First-principles data

OFR2 run on Zr2Al2C3 [C2/m, no. 12] finished: calculated band gap = 0.00 eV
M06-SX run on ordered In0.75Ga0.25Te0.25Se0.5S0.25 [P2/m, no. 10] finished: calculated band gap = 1.33 eV
rVV10 run on C10H6Br6N2O2 [P-1, no. 2] finished: calculated band gap = 2.03 eV
DD-RSH-CAM run on Ca2ScAsO6 [Fm-3m] finished: calculated band gap = 7.33 eV
optB88-vdW run on Re5Al [Cmmm, no. 65] finished: calculated band gap = 0.00 eV
r²SCAN run on AgCu7 [P-6m2, no. 187], at 3 GPa finished: calculated band gap = 0.00 eV
HLE17 run on FeGa3 (iron trigallide) [P42/mnm, no. 136], +1.5% uniaxial strain along [100], other dimensions held finished: calculated band gap = 0.44 eV
PBEsol+SOC run on LaCuSb2O7Cl [P4/mmm, no. 123], at 12 GPa finished: calculated band gap = 0.00 eV
HSE06 run on SrNbNO2 [P4/mmm, no. 123] finished: calculated band gap = 1.11 eV [measured: SrNbNO2 (alloy, I4/mcm): band gap 1.9 eV (optical absorption edge)]
optB88-vdW run on HgMg2SeTe2 [C222] finished: calculated band gap = 0.25 eV
PBEsol run on PtTi4Al5 [P4/m, no. 83], on the lattice of PtNi4Al5 finished: calculated band gap = 0.00 eV
TM run on ordered Ba5N2Se0.5S1.5 [P1, no. 1] finished: calculated band gap = 0.54 eV
M05-2X run on ordered SnPbS0.5Se1.5 [P3m1, no. 156] finished: calculated band gap = 3.19 eV
GW (G0W0 from HSE06) run on KAgO2 [Cmcm, no. 63] finished: calculated band gap = 3.73 eV
PBEsol run on ordered In0.4Ga0.6P0.8As0.2 [Cm, no. 8], at 4 GPa finished: calculated band gap = 1.07 eV
PBEsol run on LiSb3O4Br2 [Amm2] finished: calculated band gap = 1.60 eV